Calculated properties

Calculations on cristobalite-type AlPO4 (I-4) with BLYP yield a c13 of 15.17 GPa, a c33 of 65.38 GPa, a c44 of 20.84 GPa, a ν (Hill average) of 0.103, a longitudinal sound velocity vl (polycrystalline) of 5.260 km/s and a shear sound speed (polycrystalline) of 3.498 km/s. Experimentally, AlPO4 (α-quartz type, P3121) has a Poisson's ratio of 0.09 (298 K, Hill average from single-crystal constants, ultrasonic pulse), a longitudinal speed of sound of 5.29 km/s (298 K, Hill average from single-crystal constants, ultrasonic pulse) and a transverse speed of sound of 3.55 km/s (298 K, Hill average from single-crystal constants, ultrasonic pulse).
With DFT-LDA, we obtain for tetragonal CuCdS2 (copper cadmium sulfide) (P-4m2, tetragonal) a c13 of 86.06 GPa, a c33 of 91.10 GPa, a c44 of 19.32 GPa, a ν (Hill average) of 0.433, a longitudinal sound velocity vl (polycrystalline) of 4.589 km/s and a shear sound speed (polycrystalline) of 1.582 km/s.
With DFT (PBEsol), we obtain for tetragonal BHfN2Cl (I-4m2, tetragonal) a c13 of 101.6 GPa, a c33 of 307.0 GPa, a c44 of 14.02 GPa, a ν (Hill average) of 0.403, a longitudinal sound velocity vl (polycrystalline) of 5.529 km/s and a shear sound speed (polycrystalline) of 2.231 km/s.
Calculations on trigonal BeZn3S4 (beryllium zinc sulfide) (P3m1, trigonal) with DFT (PBE) yield a c13 of 48.79 GPa, a c33 of 156.1 GPa and a c44 of 33.78 GPa.
With DFT (PBE), we obtain for tetragonal GaBP2 (P-4m2, tetragonal) a c13 of 64.87 GPa, a c33 of 217.5 GPa and a c44 of 96.76 GPa.
Calculations on rhombohedral GeBi2Te4 (R-3m, rhombohedral) with DFT-LDA yield a c13 of 27.43 GPa, a c33 of 52.16 GPa and a c44 of 35.48 GPa.
With DFT (PBE), we obtain for tetragonal WNb3 intermetallic (P4/mmm, tetragonal) a c13 of 155.8 GPa, a c33 of 287.0 GPa, a c44 of 25.50 GPa, a ν (Hill average) of 0.410, a longitudinal sound velocity vl (polycrystalline) of 4.785 km/s and a shear sound speed (polycrystalline) of 1.868 km/s.
With PBE+D3(BJ), we obtain for tetragonal PtPb2 intermetallic (I4/mmm, tetragonal) a c13 of 42.22 GPa, a c33 of 67.70 GPa, a c44 of 6.10 GPa, a ν (Hill average) of 0.406, a longitudinal sound velocity vl (polycrystalline) of 2.267 km/s and a shear sound speed (polycrystalline) of 0.903 km/s.
Calculations on tetragonal In2AlP3 (indium aluminum phosphide) (I-4m2, tetragonal) with PBE+D3(BJ) yield a c13 of 56.78 GPa, a c33 of 101.6 GPa and a c44 of 46.73 GPa.
Calculations on MgZnSe2 (P3m1) with DFT-LDA yield a c13 of 37.83 GPa, a c33 of 104.7 GPa and a c44 of 15.89 GPa.
Calculations on Cs2PbSnCl6 (P4/mmm) with DFT (PBE) yield a c13 of 8.84 GPa, a c33 of 49.86 GPa and a c44 of 5.41 GPa.
With DFT (PBE), we obtain for rhombohedral Al2AsSb (R3m, rhombohedral) a c13 of 27.23 GPa, a c33 of 115.1 GPa and a c44 of 30.33 GPa.
Calculations on Mg3SSe2 (P3m1) with DFT (PBEsol) yield a c13 of 34.64 GPa, a c33 of 83.38 GPa, a c44 of 13.46 GPa, a ν (Hill average) of 0.358, a longitudinal sound velocity vl (polycrystalline) of 4.957 km/s and a shear sound speed (polycrystalline) of 2.331 km/s.
Calculations on B4 MgO with DFT (PBEsol) yield a c13 of 99.88 GPa, a c33 of 105.0 GPa, a c44 of 61.56 GPa, a ν (Hill average) of 0.339, a longitudinal sound velocity vl (polycrystalline) of 7.715 km/s and a shear sound speed (polycrystalline) of 3.811 km/s. Experiment gives MgO (Fm-3m) a longitudinal speed of sound of 9.57 km/s. Experiment gives MgO (cubic, Fm-3m) a Poisson's ratio of 0.175 (polycrystal, 293 K). Experiment gives MgO (rock salt, Fm-3m) a transverse speed of sound of 6.051 km/s (298 K, Hill average of single-crystal elastic constants, ultrasonic pulse).
Calculations on Mg6Se5Te (P3m1) with r2SCAN meta-GGA yield a c13 of 32.55 GPa, a c33 of 73.11 GPa, a c44 of 14.77 GPa, a ν (Hill average) of 0.343, a longitudinal sound velocity vl (polycrystalline) of 4.519 km/s and a shear sound speed (polycrystalline) of 2.210 km/s.
With DFT-LDA, we obtain for trigonal Ge2Sc2Te5 (P-3m1, trigonal) a c13 of 21.77 GPa, a c33 of 61.78 GPa and a c44 of 19.97 GPa.
Calculations on rhombohedral Pb2HfTiO6 (lead hafnium titanium oxide) (R3m, rhombohedral) with DFT (PBEsol) yield a c13 of 85.56 GPa, a c33 of 217.2 GPa, a c44 of 25.35 GPa, a ν (Hill average) of 0.360, a longitudinal sound velocity vl (polycrystalline) of 4.666 km/s and a shear sound speed (polycrystalline) of 2.184 km/s.
With DFT (PBEsol), we obtain for rhombohedral Sc2InAlO6 (scandium indium aluminum oxide) (R3, rhombohedral) a c13 of 119.7 GPa, a c33 of 266.4 GPa, a c44 of 80.63 GPa, a ν (Hill average) of 0.312, a longitudinal sound velocity vl (polycrystalline) of 7.781 km/s and a shear sound speed (polycrystalline) of 4.069 km/s.
With DFT (PBEsol), we obtain for hexagonal RbSr2AsI2 (P-6m2, hexagonal) a c13 of 12.09 GPa, a c33 of 46.69 GPa, a c44 of 14.23 GPa, a ν (Hill average) of 0.263, a longitudinal sound velocity vl (polycrystalline) of 3.093 km/s and a shear sound speed (polycrystalline) of 1.753 km/s.
Calculations on NiZnSn2 (P-3m1) with DFT-LDA yield a c13 of 57.81 GPa, a c33 of 181.6 GPa, a c44 of 50.19 GPa, a ν (Hill average) of 0.307, a longitudinal sound velocity vl (polycrystalline) of 4.278 km/s and a shear sound speed (polycrystalline) of 2.255 km/s.
With DFT (PBE), we obtain for GeHf2N4 (I-42d) a c13 of 81.90 GPa, a c33 of 257.7 GPa, a c44 of 95.37 GPa, a ν (Hill average) of 0.297, a longitudinal sound velocity vl (polycrystalline) of 5.200 km/s and a shear sound speed (polycrystalline) of 2.793 km/s.
With PBE+D3(BJ), we obtain for PbSnBr6 (R3) a c13 of 6.12 GPa, a c33 of 17.22 GPa, a c44 of 5.96 GPa and a ν (Hill average) of 0.299.
With DFT (PBEsol), we obtain for rhombohedral YGaN2 (yttrium gallium nitride) (R-3m, rhombohedral) a c13 of 99.92 GPa, a c33 of 344.5 GPa, a c44 of 61.59 GPa, a ν (Hill average) of 0.385, a longitudinal sound velocity vl (polycrystalline) of 6.144 km/s and a shear sound speed (polycrystalline) of 2.656 km/s.
With optB88-vdW, we obtain for trigonal TiSSe (P3m1, trigonal) a c13 of 12.75 GPa, a c33 of 45.33 GPa and a c44 of 13.48 GPa.
With r2SCAN+D4, we obtain for Ga4TeSe2S (P3m1) a c13 of 9.41 GPa, a c33 of 29.66 GPa and a c44 of 8.40 GPa.
With PBE+D3(BJ), we obtain for trigonal NbS2 (niobium sulfide) (P-3m1, trigonal) a c13 of 12.29 GPa, a c33 of 66.15 GPa, a c44 of 24.12 GPa and a ν (Hill average) of 0.189.
With r2SCAN meta-GGA, we obtain for SrCaO2 (P4/mmm) a c13 of 53.32 GPa, a c33 of 204.0 GPa, a c44 of 64.72 GPa, a ν (Hill average) of 0.229, a longitudinal sound velocity vl (polycrystalline) of 6.759 km/s and a shear sound speed (polycrystalline) of 4.008 km/s.
With DFT-LDA, we obtain for rhombohedral TiSn3S8 (titanium tin sulfide) (R-3m, rhombohedral) a c13 of 24.50 GPa, a c33 of 100.8 GPa, a c44 of 28.19 GPa, a ν (Hill average) of 0.244, a longitudinal sound velocity vl (polycrystalline) of 4.458 km/s and a shear sound speed (polycrystalline) of 2.593 km/s.
Calculations on bct Sn (I4/mmm, tetragonal) with DFT (PBE) yield a c13 of 42.86 GPa, a c33 of 64.57 GPa, a c44 of 10.27 GPa, a ν (Hill average) of 0.401, a longitudinal sound velocity vl (polycrystalline) of 2.906 km/s and a shear sound speed (polycrystalline) of 1.182 km/s. Experiment gives Sn (I41/amd) a longitudinal speed of sound of 3380 m/s (293 K) and a transverse speed of sound of 1.67 km/s (polycrystal, 295 K). Experiment gives Sn (tetragonal, I41/amd) a Poisson's ratio of 0.33 (298 K).
Calculations on trigonal InGa2YN4 (indium gallium yttrium nitride) (P3m1, trigonal) with DFT (PBEsol) yield a c13 of 94.94 GPa, a c33 of 263.3 GPa and a c44 of 17.46 GPa.
With DFT-LDA, we obtain for trigonal Al3PAs2 (P3m1, trigonal) a c13 of 42.39 GPa, a c33 of 154.7 GPa and a c44 of 37.60 GPa.
Calculations on BiPS4 (I-4) with DFT-LDA yield a c13 of 30.12 GPa, a c33 of 33.84 GPa, a c44 of 12.27 GPa, a ν (Hill average) of 0.387, a longitudinal sound velocity vl (polycrystalline) of 3.305 km/s and a shear sound speed (polycrystalline) of 1.417 km/s.